DFT results

| Crystal | Symmetry | System | lab value | Method | B0 [GPa] |
|---|---|---|---|---|---|
| Sr3PbO4 | #221 | - | - | r2SCAN meta-GGA | 96 |
| Li4Sc2Nb2C3 | #164 | - | - | r2SCAN meta-GGA | 46 |
| Li2PtO2 | Immm | - | - | r2SCAN meta-GGA | 103 |
| MoAu2 | Immm | - | - | r2SCAN meta-GGA | 155 |
| LaOsSi | #129 | - | - | r2SCAN meta-GGA | 72 |
| SrNiAs | #194 | - | - | r2SCAN meta-GGA | 74 |
| KCaGa2Sn2 | #194 | - | - | r2SCAN meta-GGA | 33 |
| CsCaAu3Bi2 | #164 | - | - | r2SCAN+rVV10 | 17 |
| BaTa2Se4 | #187 | - | - | r2SCAN+rVV10 | 71 |
| AlMoO4 | #65 | - | - | r2SCAN+U | 245 |
| pyrite-type osmium diselenide | - | - | - | r2SCAN meta-GGA | 172 |
| VReB2 | #109 | - | - | DFT (PBE) | 323 |
| EuZn2Si2 | #139 | - | - | r2SCAN meta-GGA | 76 |
| magnesium nitride chloride (Mg2NCl) | #166 | - | - | r2SCAN meta-GGA | 89 |
| YCo2S | #99 | nonmagnetic calculation | - | r2SCAN meta-GGA | 126 |
| gamma-manganese oxyhydroxide | #14 | - | bulk modulus = 91 GPa (powder, high-pressure X-ray diffraction to 10.1 GPa) | r2SCAN+rVV10 | 117 |
| VCrNiAl7 | #139 | nonmagnetic calculation | - | r2SCAN meta-GGA | 141 |
| Cr3AlB2 | #59 | - | - | r2SCAN meta-GGA | 184 |
| Rb2CdO2 | Pbcn | - | - | r2SCAN+rVV10 | 46 |
| Fe2TaIn | #225 | nonmagnetic calculation | - | r2SCAN meta-GGA | 219 |
| Li2CdGe | P4/nmm | - | - | r2SCAN meta-GGA | 47 |
| MgAgAu | #194 | - | - | r2SCAN meta-GGA | 91 |
| CrReO6 | #1 | - | - | r2SCAN meta-GGA | 36 |
| Dy2O2S | P-3m1 | - | - | r2SCAN+rVV10 | 136 |
| TiCoB3 | #74 | - | - | r2SCAN meta-GGA | 278 |
| Y2Co2ZnSi3 | #38 | - | - | r2SCAN meta-GGA | 128 |
| Ta13Sn3 | #202 | - | - | DFT (PBE) | 179 |
| LuCoIn5 | #123 | - | - | r2SCAN meta-GGA | 79 |
| LaRe2Ni9 | #166 | nonmagnetic calculation | - | r2SCAN meta-GGA | 202 |
| LuPtBe | #194 | - | - | r2SCAN meta-GGA | 119 |
| monoclinic iron(III) niobate | #13 | - | - | r2SCAN+U | 202 |
| Zr3O4Te2 | #129 | - | - | r2SCAN+rVV10 | 72 |